Computed values

Calculations on the (110) surface of cubic BAs (F-43m) (16.9 Å film) with PBE+D3(BJ) yield an ionisation energy of 5.07 eV.
Calculations on a sheet of rhombohedral TaAsCl (R3m) (3 layers thick) with PBE+D3(BJ) yield a mean nearest-neighbour distance of 2.586 Å, a vertical height h between the lowest and highest atoms of 17.76 Å and a mean interlayer d-spacing of 6.962 Å.
Calculations on a neutral vacant gallium site (next to 1 As and 3 P) in rhombohedral ordered In$_{0.6}$Ga$_{0.4}$P$_{0.4}$As$_{0.6}$ (R3m) (relative to the pure elements, supercell of 30 atoms) with r2SCAN meta-GGA (remark: doubtful) yield a defect formation energy of 3.53 eV.
With MACE-MPA-0 (machine-learned potential), we obtain for the (110) tetragonal ordered Cd$_{0.5}$Zn$_{0.5}$O surface (P4/mmm) (d$_{slab}$ = 9.1 Å) a surface energy γ of 0.37 J/m2.
Calculations on a neutral carbon interstitial in rhombohedral ZrNb$_{3}$C$_{4}$ (R$\bar{3}$m) (relative to the pure elements, supercell of 32 atoms) with DFT (PBE) yield a defect formation energy of 4.21 eV.
With PBE+D3(BJ), we obtain for the (11$\bar{2}$0) rhombohedral ordered Ca$_{0.5}$Sr$_{0.5}$F$_{2}$ surface (R$\bar{3}$m) (d$_{slab}$ = 4.0 Å) an ionisation energy of 6.75 eV.
With CHGNet 0.3.0 (machine-learned potential), we obtain for the (110) α-LiBi surface (d$_{slab}$ = 9.4 Å) a surface energy γ of 0.11 J/m2.
Calculations on an arsenic-for-selenium substitution (site 1 of 3) in trigonal ordered In$_{0.25}$Ga$_{0.75}$Se$_{0.75}$S$_{0.25}$ (P3m1) (1 out of 12) with r²SCAN+D4 (remark: doubtful: the moment doesn't fit the electron count, so bands are partly filled on this k-mesh) yield a net magnetic moment of the simulation cell (spin only) of 0.556 μB and a maximum site-projected spin moment of 0.070 μB.
Calculations on a boron-for-silicon substitution (site 1 of 2) in tetragonal ordered Hf$_{0.5}$Zr$_{0.5}$SiO$_{4}$ (I$\bar{4}$m2) (1 out of 6) with DFT (PBEsol) (remark: doubtful) yield an energy of substitution of 3.82 eV.
Calculations on the (100) orthorhombic ordered Ga$_{0.2}$Al$_{0.8}$As surface (Imm2) (d$_{slab}$ = 6.0 Å) with HSE06@PBE yield a computed band gap E$_{g}$ of 0.82 eV.
With RPBE, we obtain for the (110) CsCl-type MgSc surface (d$_{slab}$ = 12.6 Å) a total DOS at the Fermi energy of 1.318 states/eV per atom.
With MACE-MPA-0+D3(BJ) (machine-learned potential), we obtain for NaSbTe2 (C2/m) a volume of 30.2 Å³/atom.
Calculations on a neutral bismuth interstitial in pyrite-type platinum dibismuthide (Pa$\bar{3}$) (Bi-rich limit, 24-atom supercell) with PET-OMat-S (machine-learned potential) yield a defect formation energy of 1.94 eV.
With r2SCAN meta-GGA, we obtain for the (100) monoclinic titanium monoxide surface (d$_{slab}$ = 7.9 Å) a D(E) averaged from about 0.2 eV below to about 0.2 eV above E$_{F}$ of 0.647 states/eV per atom.
Calculations on CoNiGe2Si2 (R3m) with PET-OMat-S (machine-learned potential) yield an enthalpy of formation of -0.26 eV atom⁻¹.
Calculations on the (100) monoclinic SiGeN$_{2}$O surface (P2$_{1}$) (d$_{slab}$ = 19.1 Å) with DFT-LDA yield an ionisation energy of 7.03 eV.
Calculations on a sheet of rhombohedral CdCl$_{2}$ (cadmium(II) chloride) (R$\bar{3}$m) (2 layers thick) with DFT-LDA yield a computed band gap E$_{g}$ of 3.56 eV. As measured, bulk CdCl2 (R-3m) has a band gap of 6.4 eV (single crystal, near-normal-incidence reflectance).
Calculations on FeSi-type manganese monosilicide with SevenNet-0 (machine-learned potential) yield a volume of 11.6 Å³/atom. When it is measured, the volume is 11.82 Å³/atom (diffraction).
With DFT-LDA, we obtain for the (110) surface of MgTe (F-43m) (16.1 Å film) an ionisation energy of 6.00 eV.
Calculations on orthorhombic MoB$_{4}$ (molybdenum tetraboride) (Immm) with PET-OMat-S (machine-learned potential) yield a shear modulus (VRH average) of 221.9 GPa and a Young's modulus E in the Hill approximation of 513.1 GPa.
With revPBE, we obtain for a neutral vacant selenium site (site 2 of 2) in orthorhombic ordered Cd$_{0.5}$Zn$_{0.5}$Se (Pmc2$_{1}$) (relative to the pure elements, supercell of 32 atoms) (remark: doubtful: it includes the strain energy of another functional's geometry) a defect formation energy of 2.29 eV.
With PW91, we obtain for the (001) surface plane of orthorhombic PbF$_{2}$ (lead(II) fluoride) (P2$_{1}$2$_{1}$2$_{1}$) (d$_{slab}$ = 4.0 Å) an ionisation energy of 6.62 eV.
Calculations on the (010) orthorhombic CuAuTe surface (Cmcm) (d$_{slab}$ = 17.7 Å) with DFT-LDA (remark: doubtful: it includes the strain energy of another functional's geometry) yield a surface energy γ of 0.50 J/m2.
With PET-OMAD-S (machine-learned potential), we obtain for Nb4C5 (I4/m) a shear modulus (VRH average) of 167.3 GPa, a Young's modulus E in the Hill approximation of 405.4 GPa, a c$_{11}$ of 477.0 GPa, a c$_{12}$ of 102.5 GPa, a c$_{13}$ of 88.84 GPa and a c$_{33}$ of 603.9 GPa.
With DFT (PBEsol), we obtain for orthorhombic ordered Mg$_{0.75}$Zn$_{0.25}$S$_{0.5}$Se$_{0.5}$ (Fmm2) a mean nearest-neighbour (NN) distance of magnesium for a coordination number of 4 of 2.505 Å.
Calculations on a neutral Se vacancy (site 1 of 4) in WMo3Se8 (Pmm2) (24-atom cell) with DFT-LDA yield a computed largest energy gap near the Fermi level of 0.216 eV and a computed E$_{LUMO}$ − E$_{HOMO}$ of 0.216 eV.
With DFT-LDA, we obtain for orthorhombic Li$_{2}$GeO$_{3}$ (lithium metagermanate) (Cmc2$_{1}$) a volume of 10.4 Å³/atom. Experimentally, it has a volume of 10.66 Å³/atom (diffraction).
With r²SCAN+rVV10, we obtain for neutral antisite arsenic on the indium sublattice (next to 6 Sb) in trigonal In$_{3}$AsSb$_{2}$ (P$\bar{3}$m1) (24-atom simulation cell) a D(E) averaged from about 0.4 eV below to about 0.4 eV above E$_{F}$ of 0.444 states/eV per atom.
Calculations on a bromine-for-selenium substitution in monoclinic Te$_{2}$Se (C2) (1 out of 8) with DFT (PBEsol) yield an a of 7.253 Å, a b of 4.259 Å, a lattice parameter c of 5.652 Å, an average distance from the dopant site to its 2 nearest neighbors of 3.011 Å and a relative variation of the volume per atom of 0.350 %.
With DFT-LDA, we obtain for neutral antisite vanadium on the tantalum sublattice in trigonal TaNbVN$_{3}$ (P3m1) (24-atom simulation cell) a D(E) averaged from about 0.4 eV below to about 0.4 eV above E$_{F}$ of 0.166 states/eV per atom.
Calculations on CsRb3Li2In2Cl12 (R3m) with SevenNet-0 (machine-learned potential) yield a highest Gamma-point phonon wavenumber of the calculated cell of 298.1 cm-1 and a mixing energy relative to Cs$_{2}$LiInCl$_{6}$ and Rb$_{2}$LiInCl$_{6}$ in the R$\bar{3}$m structure of 0.499 meV/atom.
With DFT (PBEsol), we obtain for a gallium-for-zinc substitution (site 2 of 2) in rhombohedral ordered Cd$_{0.4}$Hg$_{0.2}$Zn$_{0.4}$S (R3m) (1 out of 8) (remark: doubtful) an energy of substitution of 1.03 eV.